DFT results

Within HSE06, a V_{S}^× center (3-fold site) in Cs2CaCd2S4 (space group C2/m, monoclinic) (36-atom supercell) is found to have a calculated widest gap near the Fermi level of 2.504 eV and a calculated gap between filled and empty levels of 2.504 eV.
Experiment gives BaPtSi3 (I4mm) a = 4.409 Å (X-ray powder diffraction). Within r2SCAN, BaPtSi3 (space group I4mm, tetragonal) is found to have a lattice constant a of 4.422 Å, a lattice constant c of 10.09 Å, a density of 7.017 g/cm³, a mean distance to the nearest neighbour of 2.651 Å and a shortest distance between two atoms of 2.458 Å.